| Formula | Symmetry | System | observed | Theory | Remark | Result |
|---|---|---|---|---|---|---|
| Li2AcGaSe3S | Cm | - | - | PET-OMat-S+D3(BJ) (machine-learned potential) | - | softest optical mode frequency at q = 0 (negative if unstable) 71.90 1/cm |
| Mg4NiRh | Cmmm | - | - | HSE06 hybrid DFT | - | N(E) within ~0.2 eV of E<sub>F</sub> 0.241 states/eV per atom; G<sub>VRH</sub> 44.91 GPa; isotropic Young's modulus in the Voigt–Reuss–Hill (VRH) scheme 108.7 GPa; Poisson's ratio (Hill) 0.210; longitudinal wave speed c<sub>L</sub> in a polycrystal 5.370 km s⁻¹; aggregate shear-wave velocity V<sub>S</sub> 3.253 km s⁻¹ |
| YPdCu4 | R3m | - | - | r2SCAN-L | doubtful: the average over energy may be far from the value at the Fermi level itself, and can even change the other way | N(E) within ~0.2 eV of E<sub>F</sub> 0.547 states/eV per atom |
| Bi<sub>3</sub>AlTe<sub>6</sub> | R3m | - | - | r2SCAN+D3(BJ) | without LO-TO splitting | highest optical phonon frequency at Γ 265 1/cm |
| cubic CsCdCl3 | Pm-3m | +4.5% biaxial strain in the (001) plane | unstrained CsCdCl3 (P63/mmc): optical gap = 4.75 eV (optical absorption) | PBEsol+D3 | - | theoretical band-gap energy 1.49 eV |
| Pd<sub>2</sub>MgCu<sub>3</sub> | P4/mmm | keeping the Pd<sub>2</sub>AgCu<sub>3</sub> lattice | - | r2SCAN+SOC | - | N(E) within ~0.2 eV of E<sub>F</sub> 0.323 states/eV per atom |
| MgHg<sub>2</sub>ZnTe<sub>4</sub> | P-4m2 | - | - | DFT-LDA | - | bulk modulus B 46 GPa |
| HgPb<sub>3</sub>S<sub>2</sub>Se<sub>2</sub> | Pmm2 | - | - | r2SCAN meta-GGA | - | volumetric mass density 8.122 g/cc; mean distance to the closest neighbouring atom 2.927 angstrom; a 4.229 angstrom; cell length b 5.989 angstrom; unit-cell edge length c 8.429 angstrom; average Hg-site bond length (6 nearest neighbors) 2.937 angstrom |
| TaZr<sub>3</sub>Mo<sub>3</sub>Al | R3 | - | - | PBEsol+DMFT | - | max. long-lived d moment (PM state) 0.163 μB; largest instantaneous d-shell magnetic moment 1.798 μB; m*/m<sub>band</sub> 1.077 |
| α-SnS | - | [001] axis strained uniaxially by -1% | unstrained SnS (orthorhombic puckered-layer (Pmcn), Pnma): smallest direct gap = 1.28 eV (300 K, polarized reflection/transmission) | DFT (PBEsol) | doubtful: it relaxed to a cell whose proportions differ from the given one's by over 8% | theoretical E<sub>g</sub>^dir 0.664 eV |
| Mg2STe | P3m1 | -1% uniaxial strain along [0001] | - | vdW-DF3-opt2 | - | mean atomic volume 27.7 Å3/atom |
| ZrAs<sub>2</sub>O<sub>6</sub>F<sub>2</sub> | P-3m1 | - | - | DFT (PBEsol) | - | electron effective mass 0.63 m_0 |